First-principles data

We ran PBEsol on cubic AuNi$_3$N (space group Pm$\bar{3}$m) and found that its bulk modulus is 238 GPa.

We ran r²SCAN on CsSc<sub>4</sub>FeOsTe<sub>2</sub> (space group P4/mmm) and found that its bulk modulus is 41 GPa.

We ran HSE06+D3 on InAl3Sb4 (space group I-42m) and found that its calculated band gap is 1.61 eV.

When the (11-20) surface of Cu4Si4As4SeS3 (space group R3m) is calculated with r²SCAN, the surface energy is 0.68 J/m².

We ran r²SCAN on Ni<sub>6</sub>PtGe (space group P4/mmm) and found that its largest atomic moment is 0.73 μB, its magnetisation is 0.43 T, its size of the spin polarisation at Fermi level is 69 % and its lead of parallel spins over the best other order is 18 meV per magnetic atom.

We ran r2SCAN+rVV10 on BeGa<sub>2</sub>Te<sub>4</sub> (space group I-4) and found that its net moment is 0.00 μB per atom.

When Th<sub>2</sub>NiPtSn<sub>2</sub> (space group P-4m2) is calculated with r2SCAN+rVV10, the shear modulus is 50 GPa and the Young's modulus is 132 GPa.

We ran r²SCAN on Ti<sub>6</sub>RhIn (space group Pm-3) (remark: the magnetic order is undecided) and found that its net moment is 0.43 μB per atom.

When TiVRe10N6 (space group P-6m2) is calculated with r²SCAN, the volume is 11.2 Å³ per atom.

We ran r²SCAN on CsGdF4 (space group Pnma) and found that its volume is 16.6 Å³ per atom.

We ran HSE06 on LiCdInI<sub>4</sub> (space group Pnma) and found that its calculated band gap is 2.53 eV.

Experiment gives NiO (Fm-3m) a shear modulus of 90.77 GPa (single crystal, 298 K) and a Young's modulus of 231.9 GPa (single crystal, 298 K). We ran r2SCAN+U on NiO (space group I4/m) and found that its shear modulus is 22 GPa and its Young's modulus is 60 GPa.